DFT results

According to HSE06@PBE, Sr3Ca2O5 [C2/m, No. 12] has a calculated widest gap near the Fermi level of 5.172 eV and a calculated gap between filled and empty levels of 5.172 eV.
At the HSE06 hybrid DFT level, a Ga substitutional on Si (Ga_Si) in GeSiO4 [I-4, No. 82] (under +2.25% of biaxial strain in the (001) plane, 1 in 4) shows a calculated widest gap near the Fermi level of 5.200 eV, a calculated gap between filled and empty levels of 0.000 eV, a net spin moment of the cell of 1 μB and a largest spin moment on one atom of 0.206 μB.
At the revPBE+D3 level, a Zn substitutional on Ga (Zn_Ga) (site 1 of 2) in GaAlN2 [Cm, No. 8] (1 in 8) (remark: doubtful: the moment doesn't fit the electron count, so bands are partly filled on this k-mesh) shows a calculated widest gap near the Fermi level of 2.642 eV and a calculated gap between filled and empty levels of 0.000 eV.
According to AM05, a neutral Zn vacancy defect (Vac_Zn) in MgZnSiO4 [Imma, No. 74] (28-atom cell) has a calculated widest gap near the Fermi level of 3.090 eV and a calculated gap between filled and empty levels of 0.000 eV.
According to DFT (PBE), a N substitutional on O (N_O) (site 1 of 3) in Mg3Zn2O5 [R-3m, No. 166] (1 in 20) has a calculated widest gap near the Fermi level of 1.948 eV and a calculated gap between filled and empty levels of 0.000 eV.
At the HSE06+D3(BJ)-ATM level, a sheet of HfSe2 shows a calculated widest gap near the Fermi level of 1.145 eV and a calculated gap between filled and empty levels of 1.145 eV.
At the DFT (PBEsol) level, a Ga substitutional on Zn (Ga_Zn) in ZnN2O6 [Pa-3, No. 205] (1 in 4) shows a calculated widest gap near the Fermi level of 3.198 eV and a calculated gap between filled and empty levels of 0.000 eV.
At the HSE06 hybrid DFT level, a neutral Zn vacancy defect (Vac_Zn) (site 4 of 4) in Zn4S3Se [P3m1, No. 156] (32-atom cell) (remark: doubtful: the moment doesn't fit the electron count, so bands are partly filled on this k-mesh) shows a calculated widest gap near the Fermi level of 2.889 eV, a calculated gap between filled and empty levels of 0.000 eV, a net spin moment of the cell of 1 μB and a largest spin moment on one atom of 0.248 μB.
At the DFT-LDA level, a C substitutional on N (C_N) (site 3 of 4) in ScInN2 [P2/m, No. 10] (1 in 12) shows a calculated widest gap near the Fermi level of 1.083 eV and a calculated gap between filled and empty levels of 0.000 eV.
When Mo2S3Se (alloy, P63/mmc) is measured, the optical gap is 1.79 eV (1 layer, photoluminescence). According to GFN1-xTB (tight binding), Mo2S3Se [P21/m] (remark: doubtful: it relaxed to a cell whose proportions differ from the given one's by over 8%) has a calculated widest gap near the Fermi level of 1.043 eV and a calculated gap between filled and empty levels of 1.043 eV.
According to HSE06@PBE, Rb2GeS3 [C2/m] has a calculated widest gap near the Fermi level of 3.312 eV and a calculated gap between filled and empty levels of 3.312 eV.
In the lab, undoped Sb2S3 (Pnma) shows a band gap of 1.62 eV. According to HSEsol, a P substitutional on S (P_S) (2-fold site) in Sb2S3 [Pnma, No. 62] (4.17% P) has a calculated widest gap near the Fermi level of 0.871 eV, a calculated gap between filled and empty levels of 0.478 eV, a net spin moment of the cell of 1 μB and a largest spin moment on one atom of 0.257 μB.
At the HSE06+D3(BJ)-ATM level, the neutral O self-interstitial (O_i) in CdZnO2 [Pmm2, No. 25] (under +1% of biaxial strain in the (100) plane (on the ordered crystal's own axes), 32-atom cell) shows a calculated widest gap near the Fermi level of 1.609 eV and a calculated gap between filled and empty levels of 1.609 eV.
As measured, GaAlO3 (alloy, R-3c) has a band gap of 6.45 eV (film, XPS energy-loss onset). At the HSE06@PBE level, beta-GaAlO3 [C2/m] shows a calculated widest gap near the Fermi level of 4.764 eV and a calculated gap between filled and empty levels of 4.764 eV.
According to HSEsol, the neutral Hf self-interstitial (Hf_i) in Hf3ZrO8 [Amm2, No. 38] (24-atom cell) has a calculated widest gap near the Fermi level of 3.217 eV and a calculated gap between filled and empty levels of 1.407 eV.
According to PBE+D3(BJ), a Hg substitutional on In (Hg_In) in InGaSSe [P-6m2, No. 187] (1 in 8) has a calculated widest gap near the Fermi level of 0.438 eV and a calculated gap between filled and empty levels of 0.000 eV.
Experimentally, CdO (Fm-3m) has a band gap of 0.84 eV (100 K, thermoreflectance). At the HSEsol level, monteponite (CdO) shows a calculated widest gap near the Fermi level of 0.826 eV and a calculated gap between filled and empty levels of 0.826 eV.
At the HSE03 level, the neutral Ge self-interstitial (Ge_i) in ScInSiGeO7 [P1, No. 1] (33-atom cell) shows a calculated widest gap near the Fermi level of 2.979 eV and a calculated gap between filled and empty levels of 2.979 eV.
According to HSE06@PBE, a Ge substitutional on Si (Ge_Si) (site 1 of 5) in SnSi5C6 [Cm, No. 8] (1 in 10) has a calculated widest gap near the Fermi level of 1.821 eV and a calculated gap between filled and empty levels of 1.821 eV.
At the HSE06@PBE level, InGa2AlO6 [Cm, No. 8] shows a calculated widest gap near the Fermi level of 3.740 eV and a calculated gap between filled and empty levels of 3.740 eV.
At the DFT (PBE) level, Tl substituting for Cd in a sheet of CdI2 (1 in 12) shows a calculated widest gap near the Fermi level of 1.735 eV and a calculated gap between filled and empty levels of 0.091 eV.
According to revTPSS, GeSi3 [Amm2, No. 38] (under +0.75% of biaxial strain in the (11-20) plane) has a calculated widest gap near the Fermi level of 0.252 eV and a calculated gap between filled and empty levels of 0.252 eV.
According to HSE06 hybrid DFT, neutral Mo on the Te site (Mo_Te) (site 5 of 7) in Mo4SeTe7 [P3m1, No. 156] (36-atom cell) has a calculated widest gap near the Fermi level of 0.326 eV and a calculated gap between filled and empty levels of 0.000 eV.
According to HSE06@PBE, the neutral Si self-interstitial (Si_i) in Mg2SnSiN4 [I-4, No. 82] (32-atom cell) has a calculated widest gap near the Fermi level of 1.734 eV and a calculated gap between filled and empty levels of 1.734 eV.
At the mBJ level, an O substitutional on F (O_F) in matlockite-type BaFCl [P4/nmm, No. 129] (25% O) (remark: doubtful) shows a calculated widest gap near the Fermi level of 4.089 eV.
According to HSE06 hybrid DFT, a neutral Hf vacancy defect (Vac_Hf) in a sheet of Hf2SnS6 (27-atom cell) has a calculated widest gap near the Fermi level of 2.126 eV and a calculated gap between filled and empty levels of 2.126 eV.
According to r2SCAN meta-GGA, Zn6S5Se [P3m1, No. 156] has a calculated widest gap near the Fermi level of 2.225 eV and a calculated gap between filled and empty levels of 2.225 eV.
At the DFT (PBE) level, In3Al4P3As4 [R3m, No. 160] shows a calculated widest gap near the Fermi level of 0.922 eV and a calculated gap between filled and empty levels of 0.922 eV.
According to DFT-LDA, GeSb2Se2Te2 [R3m] has a calculated widest gap near the Fermi level of 0.345 eV and a calculated gap between filled and empty levels of 0.345 eV.
According to r2SCAN meta-GGA, Br substituting for S (site 2 of 3) in Zn5S3Se2 [Cm] (1 in 9) has a calculated widest gap near the Fermi level of 1.869 eV and a calculated gap between filled and empty levels of 0.000 eV.
In experiments on InGaO3 (C2/m), the band gap is 3.3 eV (β-Ga2O3 type, approximate). According to r2SCAN meta-GGA, β-InGaO3 has a calculated widest gap near the Fermi level of 2.053 eV and a calculated gap between filled and empty levels of 2.053 eV.
When undoped SiO2 (quartz, P3121) is measured, the band gap is 9.0 eV (approximate). At the DFT (PBEsol) level, a Bi substitutional on Si (Bi_Si) (site 3 of 4) in SiO2 [P1, No. 1] (12.5% Bi) shows a calculated widest gap near the Fermi level of 4.220 eV and a calculated gap between filled and empty levels of 0.487 eV.